Simulation summary

| formula | symmetry | case | functional | cell volume per atom [Å^3/atom] | measured |
|---|---|---|---|---|---|
| AlY₃Zn₂ | P4/mmm, no. 123 | - | GAM | 23.1 | - |
| HgSn2Se2Te | P3m1 | - | DFT-PBEsol | 26.5 | - |
| CaF₆Sn | Fm-3m, no. 225 | - | DFT-PBEsol | 18.8 | - |
| LaPdGe2Si | I4mm | -1% biaxial strain in the (100) plane | DFT-r2SCAN | 19.4 | - |
| chalcopyrite AgAlS₂ | I-42d, no. 122 | - | PET-MAD-S 1.6+D3(BJ) (machine-learned potential) | 20.9 | volume = 20.80 Å³/atom (diffraction) |
| half-Heusler MgPtSb | - | ε_biax = -1% in the (110) plane | PET-OMat-S (machine-learned potential) | 21.2 | - |
| Al₃As₃GaSb | Cm, no. 8 | - | DFT-PBEsol | 24.2 | - |
| BrClLuScSe₂ | Pmm2, no. 25 | - | HSE06+D3 | 28.2 | - |
| GeSe₃Sn₂ | P3m1, no. 156 | ε_biax = -1.6% in the (11-20) plane | DFT-PBEsol | 24.2 | - |
| Cu₃O | P-31m, no. 162 | pressure: 6 GPa | r²SCAN-L | 10.6 | - |
| CsK₂Sb | Fm-3m, no. 225 | - | PET-OMAD-S (machine-learned potential) | 38.9 | - |
| CrNY₂ | R-3m, no. 166 | ε_biax = -1.5% in the (0001) plane | DFT-HSE06 | 20.4 | - |
| B₂GaInN₄ | I-42m, no. 121 | - | PET-OMat-S (machine-learned potential) | 9.4 | - |
| FrScSe₂ | R-3m, no. 166 | - | DFT-HSE06 | 30.0 | - |
| ScCuZnAl | F-43m | - | DFT-r2SCAN | 15.2 | - |
| chalcopyrite AgInS2 | I-42d | - | DFT (LDA) | 23.3 | volume = 24.16 Å³/atom (diffraction) |